Experiment gives GeSe (Pnma) a density of 5.6 g/cm³ and a = 4.44, b = 3.86, c = 10.81 Å (orthorhombic layered, on the paper's own axes). rVV10 predicts that alpha-germanium selenide has a mass per unit volume of 5.020 g/cm^3, a mean nearest-neighbour (NN) spacing of 2.617 Å, a cell length a of 11.27 Å, a unit-cell edge length b of 3.945 Å, a c of 4.511 Å and an average distance from the Ge site to its 3 nearest neighbors of 2.629 Å.
When FeNi (P4/mmm) is measured, a = 2.533, c = 3.582 Å (tetrataenite, tetraauricupride type, primitive tetragonal cell, Z=1). When FeNi (tetrataenite, P4/mmm) is measured, the density is 8.28 g/cm³. GGA-PBE gives L10 FeNi a mass per unit volume of 8.408 g/cm^3, a mean nearest-neighbour (NN) spacing of 2.514 Å, a cell length a of 2.514 Å, a c of 3.580 Å and a closest interatomic contact involving nickel of 2.514 Å.
In the lab, LaPt5 (P6/mmm) shows a = 5.393, c = 4.381 Å (polycrystal, X-ray diffraction). GGA-PBE predicts that hexagonal La-Pt compound LaPt5 (P6/mmm, #191) has a mass per unit volume of 16.23 g/cm^3, a mean nearest-neighbour (NN) spacing of 2.791 Å, a cell length a of 5.446 Å, a c of 4.439 Å and an average Pt-site bond length (first coordination sphere) of 2.721 Å.
Experiment gives Rh (Fm-3m) a density of 12.4 g/cm³ (cubic) and a = 3.8 Å (fcc). GGA-PBE gives rhodium a mass per unit volume of 12.17 g/cm^3, a mean nearest-neighbour (NN) spacing of 2.708 Å, a cell length a of 3.829 Å and an average distance from the Rh site to its 12 nearest neighbors of 2.708 Å.